First-principles data

open-framework elemental silicon (Si24), +0.8% uniaxial strain along [001]; r2SCAN meta-GGA; calculated smallest direct gap: 0.793 eV [experiment: unstrained Si (Cmcm): smallest direct gap 1.39 eV (powder, optical absorption edge)]
foordite tin niobate, +3% biaxial strain in the (001) plane; PBE0; calculated smallest direct gap: 3.476 eV
monoclinic C7H9N (#15), at 6 GPa; SCC-DFTB+LJ (tight binding); calculated smallest direct gap: 4.188 eV
trigonal LaSiTe3 (#162); HSE06+D3; calculated smallest direct gap: 1.709 eV
Ca4Mg4Si3Ge (I4mm), +0.5% biaxial strain in the (001) plane; r2SCAN meta-GGA; calculated smallest direct gap: 0.288 eV
Bi2In2Te3S3 (Pm); HSE06+D3; calculated smallest direct gap: 1.119 eV
monoclinic SnGe3O8 (#12), -2% uniaxial strain along [100]; DFT-LDA; calculated smallest direct gap: 1.326 eV
ε-Bi2O3 (Pccn), +2% uniaxial strain along [100]; GGA-PBEsol; calculated smallest direct gap: 2.258 eV [experiment: unstrained Bi2O3 (β, tetragonal, P-421c): band gap 2.58 eV]
triclinic C11H24Cl6Ga2Te2 (#2), at 1 GPa; MVS; calculated smallest direct gap: 4.679 eV
AgCd2GaTe4 (I-42m); rVV10; calculated smallest direct gap: 0.365 eV
orthorhombic Sn2GeSi5 (#44); r2SCAN meta-GGA; calculated smallest direct gap: 0.154 eV
monoclinic francium cesium gold selenide (FrCsAu6Se4) (#12), +0.8% biaxial strain in the (010) plane; HSE06 hybrid DFT; calculated smallest direct gap: 2.980 eV; energy relative to the unstrained cell: 0.063 meV/atom; mean in-plane stress, positive in tension: 0.105 GPa
rhombohedral NaNCO (#160); GGA-PBEsol; calculated smallest direct gap: 4.579 eV
orthorhombic Al6P4SbAs (#21); vdW-DF-C09; calculated smallest direct gap: 1.129 eV
In2Ga3Al3P8 (P3m1); HSE06 hybrid DFT; calculated smallest direct gap: 1.921 eV; hole mass (harmonic mean over directions): 0.399 m_e
monoclinic sodium cadmium indium sulfide (NaCd2InS4) (#8); HSE06 hybrid DFT; calculated smallest direct gap: 2.271 eV; median energy of the optical transitions: 6.975 eV